Measurements on BaSe (Fm-3m) find a volume of 35.94 Å³/atom (diffraction). PBEsol+SOC gives rock-salt BaSe (space group Fm-3m) a volume of 35.1 Å³ per atom.

HSEsol gives Zn3AuSc4 (space group P4/mmm) a volume of 18.3 Å³ per atom.

vdW-DF3-opt1 gives PbSrBa2Te4 (space group P2/m) a volume of 38.6 Å³ per atom.

r²SCAN predicts that ordered InP0.8Sb0.2 (space group I-4) has a volume of 27.4 Å³ per atom.

GGA-PBEsol predicts that ordered Sc0.25Ga0.25Al0.5N (space group Cmmm) (ε_[100] = -1.2%, uniaxial) has a volume of 9.3 Å³ per atom.

As measured, GaTe (C2/m) has a volume of 29.94 Å³/atom (diffraction). SCAN predicts that rock-salt GaTe (space group Fm-3m) has a volume of 24.7 Å³ per atom.

When unstrained Ca2SnO4 (Pbam) is measured, the volume is 13.02 Å³/atom (diffraction). HISS predicts that Ca2SnO4 (space group Pbam) (+3% biaxial strain in the (001) plane) has a volume of 13.4 Å³ per atom.

r²SCAN predicts that GaMnGe (space group P4/nmm) has a volume of 15.8 Å³ per atom.

HSE06+D3 predicts that GaPSe4 (space group P-42c) (1 GPa) has a volume of 26.9 Å³ per atom.

MACE-MPA-0 (machine-learned potential) gives PbLiN (space group P6_3mc) (remark: doubtful: it relaxed to a cell whose proportions differ from the given one's by over 8%) a volume of 16.8 Å³ per atom.

As measured, Ba2As (I4/mmm) has a volume of 38.07 Å³/atom (diffraction). HISS+SOC predicts that Ba2As (space group Fm-3m) has a volume of 40.0 Å³ per atom.

r²SCAN gives Pt2FeNb (space group P4/mmm) a volume of 14.9 Å³ per atom.

optB88-vdW predicts that Ir3S8 (space group R-3) has a volume of 17.1 Å³ per atom.

HISS predicts that ordered RbSi0.5Ge0.5H3 (space group Pm) has a volume of 18.7 Å³ per atom.

HISS gives ScSbSe (space group I4/mmm) a volume of 22.7 Å³ per atom.

r²SCAN gives BiIn2LaS4 (space group P2/m) a volume of 27.8 Å³ per atom.

In experiments on unstrained Cu2HgI4 (I-42m), the volume is 32.45 Å³/atom (diffraction). r²SCAN gives beta-Cu2HgI4 (space group I-42m) (+1.5% uniaxial strain along [001]) a volume of 33.6 Å³ per atom.

WC gives Cu5Si (space group P-62m) a volume of 11.4 Å³ per atom.

GGA-PBEsol gives ordered WSi0.5Ge1.5 (space group Amm2) a volume of 14.5 Å³ per atom.

MACE-MPA-0 (machine-learned potential) predicts that Sc3Sb2S (space group P-3m1) has a volume of 22.8 Å³ per atom.

GGA-PBEsol predicts that ZnLi2SiS4 (space group I-4) has a volume of 19.0 Å³ per atom.

r²SCAN predicts that PbMgLi2Se4 (space group I-4) has a volume of 26.5 Å³ per atom.

DFT-LDA gives AuNb2C (space group R-3m) ((10-10) plane strained biaxially by +1%) a volume of 14.6 Å³ per atom.

HSE predicts that Zn3VNb2Ti6 (space group Cmmm) ((001) plane strained biaxially by +1.2%) has a volume of 16.3 Å³ per atom.